First-principles data

IrAuCd2In2 in P4/mmm | HSE06 | E_form -0.14 eV per atom
monoclinic Ti₄N₃SO in Cm, -0.8% biaxial strain parallel to (001) | PET-OMat-S (machine-learned potential) | cell volume per atom 11.9 Å³/atom
tetragonal CaIn₂Te₄ in I422, -4.5% biaxial strain parallel to (001) | HSE06 | strain component in the direction normal to (001) 1.796 %
tetragonal Ta₈Pt in I4/mmm | r2SCAN | E_form -0.21 eV per atom
tetragonal Sr₂IrPtSi₂ in P-4m2 | HSE06 | calculated E_gap 0.00 eV
MgHgZn2Te4 in R3m | r2SCAN | cell volume per atom 31.5 Å³/atom
monoclinic AuPSe₂ in Pm | PBEsol+D3(BJ) (remark: doubtful: it includes the strain energy of another functional's geometry) | E_form 0.12 eV per atom
Co2Sn3 in P-4c2, +2% biaxial strain in the (001) plane, other dimensions held | PBEsol | ⟨d_NN⟩ 2.559 Å | minimum first-shell distance around Co 2.552 Å | maximum first-shell Co–neighbour separation r_max 2.731 Å
tetragonal LaRhNiSnSb in P4/nmm, (100)-plane biaxial strain: -3%, cell clamped out of plane | r2SCAN | ⟨d_NN⟩ 2.638 Å | minimum first-shell distance around La 3.283 Å | maximum first-shell La–neighbour separation r_max 3.395 Å
rhombohedral Ti₂V₂C₃ in R3m, -2% biaxial strain parallel to (0001) | LAK | mean density of states in a window of roughly ±0.2 eV centred on E_F 0.388 states/eV per atom
trigonal NbSn₂SSe₅ in P3m1, 3 GPa | rev-vdW-DF2 | cell volume per atom 22.5 Å³/atom
orthorhombic RhMoO₅ in Amm2, 2 GPa | TM | mean density of states in a window of roughly ±0.2 eV centred on E_F 0.320 states/eV per atom
MoCu3S4 in Imm2 | r2SCAN | theoretical density 4.447 g/cm3 | ⟨d_NN⟩ 2.268 Å | lattice constant a 7.478 Å | b-axis length 7.608 Å | unit-cell parameter c 10.89 Å
Li5AgCu in Imm2 | MACE-MPA-0 (machine-learned potential) | cell volume per atom 16.2 Å³/atom
SiO2 in Imma | SG4 | cell volume per atom 11.3 Å³/atom [expt.: SiO2 (P3221): volume = 12.56 Å³/atom (diffraction)]
Zr3TiO8 in Cmmm | WC | calculated minimum direct band gap 2.688 eV